MgMnMo2N4 [P-3m1], Cu substituting for Mg, 1 in 4 / DFT-PBEsol (remark: doubtful) / M<sub>tot</sub> per cell: 7.857 μ_B
Y7InO12 [Pm] / DFT-PBEsol / ΔH<sub>f</sub>: -3.36 eV/atom
InGaPAs [Pmm2] / DFT-r2SCAN / unit-cell parameter a: 4.060 angstrom / cell length b: 4.086 angstrom / unit-cell parameter c: 5.819 angstrom / mass per unit volume: 4.996 g cm⁻³ / nearest-neighbor distance averaged over all atoms: 2.456 angstrom / average distance from Ga to its 4 nearest neighbors: 2.435 angstrom
Cd7HgSe6Te2 [Amm2], Cl substituting for Se (site 4 of 4), 1 in 12 / rev-vdW-DF2 (remark: doubtful: it includes the strain energy of another functional's geometry) / substitutional energy: -0.12 eV
TiO<sub>2</sub>, film with its surfaces parallel to the (110) planes, ~8 Å thick, outermost O replaced by S / DFT-PBEsol / nearest-neighbor distance averaged over all atoms: 1.951 angstrom / out-of-plane distance between the outermost atoms: 8.012 angstrom / shortest interatomic distance between a substituted site and the remainder of the film: 2.229 angstrom
In<sub>2</sub>AlPAs<sub>2</sub> [Imm2], (010) facet, 18.7 Å thick / BLYP (remark: doubtful: it includes the strain energy of another functional's geometry) / specific surface energy: 0.36 J m-2
SnGeSi<sub>2</sub>O<sub>8</sub> [C2] / DFT-PBE / calculated largest E<sub>g</sub> near the Fermi energy: 3.452 eV / calculated E<sub>LUMO</sub> − E<sub>HOMO</sub>: 3.452 eV
TaNbP2 [Pmm2] / DFT-PBEsol (remark: doubtful: the average over energy may be far from the value at the Fermi level itself, and can even change the other way) / electronic DOS in a window of about ±0.4 eV centered on the Fermi energy: 0.235 states/eV per atom
Cs<sub>2</sub>SnCl<sub>6</sub> [Fm-3m], (111) facet, 5.8 Å thick / DFT (LDA) / E<sub>vac</sub> − E<sub>VBM</sub>: 6.97 eV
Hf5ZrN6 [C2/m], (100) surface, 6.8 Å film / DFT-r2SCAN / nearest-neighbor distance averaged over all atoms: 2.198 angstrom / slab thickness d between the centres of the outermost atoms: 4.803 angstrom / shortest interatomic distance: 2.125 angstrom
SrRuO3 [Imma], Ca substituting for Sr, 1 in 6 / DFT (LDA) / electronic DOS in a window of about ±0.4 eV centered on the Fermi energy: 0.701 states/eV per atom / spin polarisation near the Fermi level: -8.17 % / M<sub>tot</sub> per cell: 6.934 μ_B / largest single-site spin moment (m<sub>max</sub>): 0.810 μ_B
Al<sub>3</sub>As<sub>2</sub>Sb [Imm2], (100) facet, 6.2 Å thick / DFT-PBEsol / E<sub>vac</sub> − E<sub>VBM</sub>: 5.22 eV
4H-SnSe<sub>2</sub> / RPBE+D3 / calculated energy gap: 0.52 eV; vs lab value: SnSe2 (trigonal, P-3m1): band gap 0.97 eV (indirect)
ordered GaSe<sub>0.75</sub>S<sub>0.25</sub> [Pm] / r2SCAN+D3(BJ) / unit-cell parameter a: 6.425 angstrom / cell length b: 3.710 angstrom / unit-cell parameter c: 8.244 angstrom
KCdSb [P4/nmm], (100) facet, 11.9 Å thick / SevenNet-l3i5 (machine-learned potential) / specific surface energy: 0.23 J m-2
AlBN2 [P3m1], (11-20) surface, 7.1 Å film / PET-MAD-S 1.6+D3(BJ) (machine-learned potential) / specific surface energy: 1.36 J m-2
NiAgCu<sub>2</sub> [I-4m2], (100) facet, 7.4 Å thick / r2SCAN+rVV10 / calculated energy gap: 0.00 eV
BaMg<sub>2</sub>N<sub>2</sub> [P2/m], (110) facet, 5.4 Å thick / DFT-PBE / nearest-neighbor distance averaged over all atoms: 2.160 angstrom / slab thickness d between the centres of the outermost atoms: 3.252 angstrom / shortest interatomic distance: 2.010 angstrom
FeCoNi, film with its surfaces parallel to the (001) planes, ~12 Å thick, indexed on the ordered crystal's axes / revPBE / electronic DOS in a window of about ±0.2 eV centered on the Fermi energy: 0.903 states/eV per atom / spin polarisation near the Fermi level: -66.67 % / largest single-site spin moment (m<sub>max</sub>): 2.870 μ_B
CdAg [P4/mmm] / DFT (LDA) / electronic DOS in a window of about ±0.4 eV centered on the Fermi energy: 0.262 states/eV per atom
PtTe [P6<sub>3</sub>/mmc], (10-10) facet, 14.6 Å thick / DFT-PBEsol / work function: 4.68 eV
α-cristobalite GeO<sub>2</sub>, (001) facet, 7.3 Å thick / DFT-PBE / conduction band minimum below the vacuum level: 5.97 eV
PtNiAl<sub>2</sub> [I4/mmm] / revTPSS / electronic DOS in a window of about ±0.4 eV centered on the Fermi energy: 0.409 states/eV per atom
GeSb<sub>2</sub>Se<sub>2</sub>Te<sub>2</sub> [R3m], neutral antimony antisite on the selenium site (Sb<sub>Se</sub>) (next to 3 Ge), supercell size: 28 atoms, reference: pure elements / DFT (LDA) (remark: doubtful: it includes the strain energy of another functional's geometry) / E<sub>f</sub>: 0.71 eV
BaHfTe<sub>3</sub> [Pnma], (100) facet, 4.0 Å thick / PBE0@PBE / conduction band minimum below the vacuum level: 3.47 eV
FeB [Cmcm], (001) facet, 10.3 Å thick / DFT-PBE / work function: 4.96 eV; vs lab value: FeB (Pnma): work function 3.6 eV
MoVSe<sub>4</sub> [P-6m2], bismuth substitutional on molybdenum (Bi<sub>Mo</sub>), substituted fraction x = 1/4 / r2SCAN+rVV10 (remark: doubtful: it includes the strain energy of another functional's geometry) / substitutional energy: 5.09 eV
PtS2 [P-3m1], sheet, 2 layers / PET-OMat-S+D3(BJ) (machine-learned potential) / cleavage energy E<sub>cl</sub>: 0.63 J m-2
ordered Sn<sub>0.5</sub>Ge<sub>0.5</sub>O<sub>2</sub> [I4<sub>1</sub>md], (110) facet, 9.4 Å thick / DFT-PBE / specific surface energy: 0.81 J m-2
C54 TiGe2 [Fddd], (100) surface, 3.7 Å film / DFT-r2SCAN / work function: 4.07 eV
H<sub>2</sub>P<sub>2</sub>ZrO<sub>6</sub> [P-3m1] / PBE+D3(BJ) / unit-cell parameter a: 5.486 angstrom / unit-cell parameter c: 5.353 angstrom / mass per unit volume: 2.989 g cm⁻³ / nearest-neighbor distance averaged over all atoms: 1.534 angstrom / mean interlayer spacing ⟨d⟩: 5.354 angstrom; vs lab value: a = 5.418, c = 5.579 Å (diffraction)
TiRuNiAl [P4mm], (110) facet, 10.7 Å thick / DFT (LDA) / calculated energy gap: 0.00 eV